Simulation summary

Within SOGGA, tetragonal CoFe₃Ni₄ (space group P4/mmm) ([100]–[001] shear strain: +1.5%) is found to have a density of states within about 0.2 eV of the Fermi level of 0.751 states/eV per atom, a spin polarisation near the Fermi level of -45.18 % and a largest spin moment on one atom of 2.523 μB. Within hybrid DFT (HSE06), Sn2Te3 (space group R-3m) (+3% biaxial strain in the (0001) plane) is found to have a density of states within about 0.2 eV of the Fermi level of 0.310 states/eV per atom. ZnAuSb (space group P63mc) was studied in rMS-RPBEl, where its density of states within about 0.2 eV of the Fermi level equals 0.374 states/eV per atom. monoclinic BCSc₆ (space group P2/m) (-0.8% (001) biaxial strain) was studied in DFT (r2SCAN), where its density of states within about 0.2 eV of the Fermi level equals 1.026 states/eV per atom, its energy relative to the unstrained cell equals 1.522 meV/atom and its mean in-plane stress, positive in tension equals -1.394 GPa. rhombohedral GaInLi₂Y₄ (space group R3̄m) (in the Y₄Ag₂InGa lattice) was studied in MS0, where its density of states within about 0.2 eV of the Fermi level equals 0.699 states/eV per atom. rhombohedral CoMo₂W (space group R3̄m) was studied in AM05, where its density of states within about 0.2 eV of the Fermi level equals 1.017 states/eV per atom, its mean Fermi velocity equals 4.076 10⁵ m/s, its spin polarisation near the Fermi level equals -14.01 % and its largest spin moment on one atom equals 0.992 μB. tetragonal Hf₃Rh₄V (space group I4/mmm) was studied in hybrid DFT (HSE06), where its density of states within about 0.2 eV of the Fermi level equals 0.462 states/eV per atom, its spin polarisation near the Fermi level equals 27.45 % and its largest spin moment on one atom equals 2.405 μB. rhombohedral Cl₆In₂KTi (space group R3) was studied in PBEsol+SOC, where its density of states within about 0.2 eV of the Fermi level equals 0.694 states/eV per atom, its largest spin moment on one atom equals 0.870 μB and its largest orbital moment on one atom, in size equals 0.053 μB. Within rev-vdW-DF2, rhombohedral Se₂Ti (space group R3̄m) (pressurized to 4 GPa) is found to have a density of states within about 0.2 eV of the Fermi level of 0.362 states/eV per atom and a mean Fermi velocity of 4.418 10⁵ m/s. Within r2SCAN+rVV10, Zr2NiGeSi (space group C2/m) (-1.2% biaxial strain in the (001) plane) is found to have a density of states within about 0.2 eV of the Fermi level of 0.534 states/eV per atom. monoclinic CoNi₂PdSi₄ (space group Pm) (-3% (001) biaxial strain) was studied in hybrid DFT (HSE06), where its density of states within about 0.2 eV of the Fermi level equals 0.157 states/eV per atom. Experimentally, BiPu (Fm-3m) has an ordered moment of 0.5 μB (for Pu). rock-salt BiPu was studied in LDA (VWN), where its density of states within about 0.2 eV of the Fermi level equals 5.168 states/eV per atom, its mean Fermi velocity equals 0.616 10⁵ m/s, its spin polarisation near the Fermi level equals 95.69 % and its largest spin moment on one atom equals 4.900 μB. Zn3Sb2 (space group C2/m) (+2.4% biaxial strain in the (010) plane) was studied in DFT (r2SCAN) (remark: doubtful: the average over energy may be far from the value at the Fermi level itself, and can even change the other way), where its density of states within about 0.2 eV of the Fermi level equals 0.023 states/eV per atom. Within r2SCAN+SOC, orthorhombic Au₂CuIn (space group Pmmn) is found to have a density of states within about 0.2 eV of the Fermi level of 0.299 states/eV per atom. Within DFT (r2SCAN), orthorhombic Ge₂TiV (space group Pmm2) is found to have a density of states within about 0.2 eV of the Fermi level of 0.599 states/eV per atom and a mean Fermi velocity of 4.352 10⁵ m/s. When unstrained Fe0.5Co0.5 (alloy) is measured, the ordered moment is 2.9 μB (for Fe, neutron diffraction). monoclinic CoFe (space group C2/m) (+1.5% (001) biaxial strain) was studied in DFT-PBEsol, where its density of states within about 0.2 eV of the Fermi level equals 1.804 states/eV per atom, its mean Fermi velocity equals 2.242 10⁵ m/s, its spin polarisation near the Fermi level equals 26.07 %, its largest spin moment on one atom equals 0.552 μB, its energy relative to the unstrained cell equals 6.259 meV/atom and its mean in-plane stress, positive in tension equals 6.661 GPa. Within DFT (r2SCAN), orthorhombic Ag₃Co₅ (space group Pmm2) is found to have a density of states within about 0.2 eV of the Fermi level of 0.727 states/eV per atom, a spin polarisation near the Fermi level of -65.29 % and a largest spin moment on one atom of 1.998 μB. monoclinic C₂CoNi (space group Pm) was studied in DFT-PBEsol, where its density of states within about 0.2 eV of the Fermi level equals 0.759 states/eV per atom and its mean Fermi velocity equals 2.463 10⁵ m/s. Within rVV10, rhombohedral S₂Ti (space group R3̄m) is found to have a density of states within about 0.2 eV of the Fermi level of 0.130 states/eV per atom. Within DFT-PBEsol, TaMo3 (space group Immm) (+2% uniaxial strain along [001]) is found to have a density of states within about 0.2 eV of the Fermi level of 0.478 states/eV per atom, a mean Fermi velocity of 7.432 10⁵ m/s, an energy relative to the unstrained cell of 5.571 meV/atom and a uniaxial stress, positive in tension of 5.635 GPa. Within DFT-PBEsol, beta-Cr₂N is found to have a density of states within about 0.2 eV of the Fermi level of 1.032 states/eV per atom. Within DFT-PBEsol, tetragonal Ir₃Pt₅ (space group P4/mmm) (remark: doubtful) is found to have a density of states within about 0.2 eV of the Fermi level of 1.593 states/eV per atom. cubic AgAuV₆ (space group Pm3̄) was studied in hybrid DFT (HSE06), where its density of states within about 0.2 eV of the Fermi level equals 0.668 states/eV per atom. Within DFT (r2SCAN), tetragonal SiZr₂ (space group I4/mcm) (uniaxial strain ∥ [001]: +1.5%) is found to have a density of states within about 0.2 eV of the Fermi level of 0.510 states/eV per atom, an energy relative to the unstrained cell of 2.926 meV/atom and a uniaxial stress, positive in tension of 3.099 GPa.